DFT results

KNa3Ga4Te8 (C2) by r2SCAN+rVV10 → theoretical band gap 1.93 eV
Na<sub>7</sub>Be<sub>8</sub>MnSiO<sub>4</sub>(AsO<sub>4</sub>)<sub>7</sub> (#5) by HSE06 → theoretical band gap 5.19 eV
ordered SiSe<sub>0.5</sub>S<sub>1.5</sub> (#66) by HSE06 → theoretical band gap 3.15 eV
TlZr<sub>2</sub>AsSe<sub>2</sub> (#160) by r2SCAN+rVV10 → theoretical band gap 0.00 eV
Cu<sub>3</sub>PSeS<sub>3</sub> (#31) by DD-r2SCANH with spin-orbit coupling → theoretical band gap 1.78 eV; vs measured: band gap 2.06 eV (photoelectrochemical analysis)
BS (P-3c1) by HSE06 → theoretical band gap 3.29 eV; vs measured: BS (rhombohedral (r-BS), R-3m): optical gap 3.1 eV (powder, absorption onset at 400 nm, p-type, UV-vis absorption)
Sn<sub>3</sub>SiO<sub>4</sub>(PO<sub>4</sub>)<sub>2</sub> (#1) by r2SCAN → theoretical band gap 4.00 eV
TlMg7Be8S16 (P-4) by r2SCANh → theoretical band gap 1.31 eV